- Mg2Rh3In3 [Immm, No. 71]: DFT-r2SCAN EFG Vzz (Mg) 0.86 ×10²¹ V/m², Mg-site field-gradient asymmetry parameter 0.07, Mg NQCC (absolute value) 4.16 MHz, highest NQR transition frequency for Mg 1.25 MHz
- Y12Ni6In [Im-3, No. 204]: DFT-r2SCAN volume per atom 24.3 Å³ per atom
- V2WMo [F-43m, No. 216]: DFT-r2SCAN calculated band gap Eg 0.00 eV
- MgIn2Ga6 [P6/mmm, No. 191]: DFT-r2SCAN In NQCC (absolute value) 38.7 MHz, highest NQR transition frequency for In 6.45 MHz, EFG Vzz (Ga) 1.48 ×10²¹ V/m², Ga-site field-gradient asymmetry parameter 0.93, Ga NQCC (absolute value) 6.11 MHz, highest NQR transition frequency for Ga 3.46 MHz
- Y6GaP2Se3 [C2/m, No. 12]: DFT-r2SCAN Im ε_inter at ħω = 0.5 eV 23, Im ε_inter at ħω = 0.75 eV 12, Im ε_inter at ħω = 1 eV 12, Im ε_inter at ħω = 1.25 eV 12, Im ε_inter at ħω = 1.5 eV 9.1, Im ε_inter at ħω = 2 eV 5.8
- Ti5MnAl2 [I4/mmm]: DFT-r2SCAN volume per atom 15.8 Å³ per atom
- Rb3Bi3UTe8 [R-3m]: r2SCAN+rVV10 minimum uranium–tellurium bond distance d_min 3.09 angstrom, minimum bismuth–tellurium bond distance d_min 3.14 angstrom, minimum rubidium–tellurium bond distance d_min 3.63 angstrom
- BiIn2GaS6 [C2/c, No. 15]: r2SCAN+rVV10 effective electron mass at 5° to the c direction 0.39 m_e, me* along b 0.40 m_e, me* at 5° from the (100) plane normal 2.4 m_e
- YSc5Pd4 [P4/mmm, No. 123]: DFT-r2SCAN logarithmic volume derivative of the magnetic moment -1.08, hydrostatic bulk modulus 87.1 GPa
- Zr3N4 [Fd-3m, No. 227]: DFT-r2SCAN modulus of rigidity 90.7 GPa, modulus of elasticity in tension 239 GPa, Poisson coefficient 0.32, density ρ 5.74 g/cm³, hydrostatic bulk modulus 216 GPa, universal anisotropic index 0.32 [experiment: Zr3N4 (Pnma): Young's modulus 171.5 GPa (film, mean of five paired hardness and modulus readings); Zr3N4 (cubic (c-Zr3N4), I-43d): bulk modulus 219 GPa; Zr3N4 (phase not stated): density 5.9 g/cm³]
- Hf2TiPd3 [Cmmm]: DFT-r2SCAN formation enthalpy -0.58 eV/atom
- Sc6As2PSe3 [C2/m]: DFT-r2SCAN optical absorption per unit volume of a small spherical particle in water between 400 and 700 nm 12 μm²/μm³, optical absorption per unit volume of a small spherical particle in water between 700 and 1350 nm 16 μm²/μm³
- RbNbSi3O9 [P-6c2, No. 188]: DFT-r2SCAN electron effective mass along the c axis 1.2 m_e
- BaSrGaAl [Amm2, No. 38]: DFT-r2SCAN L* value 70, CIELAB red-green coordinate a* 0.00, b* value 2, C* value in CIELAB color space 2
- Cu10Sn3 [P63/m]: DFT-r2SCAN DOS at the Fermi level 0.22 per eV per atom
- Mg14CoVO16 [Pmmm, No. 47]: r2SCAN+U max. atomic-sphere spin moment ms 2.57 Bohr magnetons